Calculated properties

BaTl4Cl6 in P4/mmm, #123 by r²SCAN+rVV10 => calculated smallest direct gap 3.07 eV
monazite-type thorium(IV) silicate by HSE06 => calculated smallest direct gap 7.03 eV
lead(II) metavanadate in C2/m, #12 by r²SCAN+rVV10 => calculated smallest direct gap 2.50 eV; vs experiment: PbV2O6 (Pnma): band gap = 2.6 eV
zinc diphosphide in Pna21, #33 by r²SCANh => calculated smallest direct gap 2.55 eV, density 3.58 g cm⁻³; vs experiment: ZnP2 (P41212): smallest direct gap = 2.46 eV (optical spectra); ZnP2 (phase not stated): density = 3.51 g/cm³
NaCsTe in Pnma, #62 by r²SCAN+rVV10 => calculated smallest direct gap 2.76 eV
ZnMgF4 in P21/c, #14 by HSE06 => calculated smallest direct gap 7.27 eV
SnGaBaH in P3m1, #156 by HSE06 => calculated smallest direct gap 0.90 eV
AgSb2Se3Br in P21/m, #11 by r²SCAN+rVV10 => calculated smallest direct gap 0.79 eV
Ag3Na3Sb2 in P-3m1, #164 by PBE => calculated smallest direct gap 0.62 eV
Na3HO in R-3m, #166 by HSE06 => calculated smallest direct gap 3.88 eV
stibioclaudetite (SbAsO3) in P21/c by HSE06+D3 => calculated smallest direct gap 4.56 eV, density 5.24 g cm⁻³, energy above the lowest-energy combination of other phases -13 meV atom⁻¹
ZrMgK2O4 in C2/m, #12 by HSE06 => calculated smallest direct gap 5.14 eV
Sc2VO4(AsO4) in I-4m2 by HSE06 => calculated smallest direct gap 4.78 eV
Co2V2O7 in P21/c by r²SCAN+U => calculated smallest direct gap 2.57 eV
FeVP in F-43m, #216 by HSE06 => calculated smallest direct gap 2.33 eV
Cs2HgO2 in I4/mmm by r²SCAN+rVV10 => calculated smallest direct gap 2.61 eV
BiAgSCl2 in Cmcm, #63 by HSE06 => calculated smallest direct gap 1.97 eV
BaI2·2H2O in C2/c, #15 by HSE06 => calculated smallest direct gap 4.85 eV
Ba2MgPdH6 in Fm-3m by HSE06 => calculated smallest direct gap 0.93 eV, density 5.08 g cm⁻³, energy above the lowest-energy combination of other phases 103 meV atom⁻¹
Sr8Sb4H2O in I4/mmm, #139 by HSE06 => calculated smallest direct gap 1.62 eV
cubic K3Bi in Fm-3m by r²SCAN => calculated smallest direct gap 0.73 eV
YHI2 in P3m1 by HSE06 => calculated smallest direct gap 2.76 eV
SnCdTl2Se4 in I-42m, #121 by HSE06 => calculated smallest direct gap 1.23 eV; vs experiment: band gap = 1.39 eV (optical)
CdSrS2 in Pnma, #62 by r²SCAN => calculated smallest direct gap 2.21 eV
CdNaAs in P4/nmm, #129 by HSE06 => calculated smallest direct gap 0.47 eV
pyrochlore Lu2Ge2O7 in Fd-3m by HSE06 => calculated smallest direct gap 5.50 eV
RaB2S4 in P4/n by HSE06 => calculated smallest direct gap 4.06 eV
GaZn2CuTe4 in I-42m, #121 by HSE06 => calculated smallest direct gap 1.68 eV, density 5.67 g cm⁻³, energy above the lowest-energy combination of other phases 3 meV atom⁻¹
GaKAsH in P3m1, #156 by HSE06 => calculated smallest direct gap 1.89 eV
magnesium wolframate in I41/a, #88 by HSE06 => calculated smallest direct gap 4.51 eV; vs experiment: MgWO4 (P2/c): band gap = 4.95 eV (77 K, excitation threshold of thermally stimulated luminescence)
AgLaPbCl6 in P3, #143 by HSE06 => calculated smallest direct gap 4.98 eV
lithium metagallate in I-42d, #122 by r²SCAN => calculated smallest direct gap 3.95 eV; vs experiment: LiGaO2 (Pna21): band gap = 5.6 eV (powder, optical band gap)